First-principles data

We ran EAM (force field) on FeCoNi (space group I4mm) and found that its bulk modulus B0 is 155 GPa. When FeCoNi (alloy, Fm-3m) is measured, the bulk modulus is 177 GPa (from single-crystal sound velocities).
When 1T-nickel ditelluride is calculated with PBE, the density of states within about 0.2 eV of the Fermi energy is 0.555 states/eV per atom.
We ran SevenNet-0 (machine-learned potential) on B2NP (space group R3m, no. 160) and found that its volume per atom is 8.7 Å³/atom.
We ran PBEsol on HfRe2 (space group P63/mmc) (-0.75% biaxial strain in the (0001) plane) and found that its computed band gap Eg is 0.00 eV. In the lab, unstrained HfRe2 (P63/mmc) shows a band gap of 0 eV (a metal, no gap).
When vacancy-ordered double perovskite cesium hexachloroplumbate(IV) (pressurized to 6 GPa) is calculated with PBEsol, the computed band gap Eg is 0.79 eV.
We ran PW91 on cubic germanium monotelluride (space group Fm-3m, no. 225) and found that its formation energy per atom is -0.08 eV/atom. Experiment gives GeTe (R3m) a formation enthalpy of -49.6 kJ/mol (at 298 K).
We ran PBEsol on Sn4SSe3 (space group P4/mmm) (on the lattice of Pb4SSe3) and found that its nearest-neighbor distance averaged over all atoms is 2.994 angstrom and its mean bond length between the Sn site and its 6 nearest neighbours is 3.028 angstrom.
We ran PET-OMat-S (machine-learned potential) on AuCu2Sn intermetallic (space group P-6m2, no. 187) and found that its volume per atom is 18.1 Å³/atom.